Computed values

La2OSeF2 (R-3m) was studied in r²SCAN (remark: without LO-TO splitting), where its highest phonon wavenumber at q = 0 (without LO–TO splitting) equals 508 1/cm.
KRhTe2 (P-3m1) was studied in MACE-MPA-0 (machine-learned potential) (remark: without LO-TO splitting), where its highest phonon wavenumber at q = 0 (without LO–TO splitting) equals 183 1/cm.
Cd2Zn5S4Se3 (R3m) was studied in PBEsol (remark: without LO-TO splitting), where its highest phonon wavenumber at q = 0 (without LO–TO splitting) equals 326 1/cm.
monoclinic hafnium oxide (P21/c) was studied in r²SCAN (remark: without LO-TO splitting), where its highest phonon wavenumber at q = 0 (without LO–TO splitting) equals 770 1/cm. Measurements on it find a highest zone-centre phonon of 773 cm⁻¹ (Raman scattering).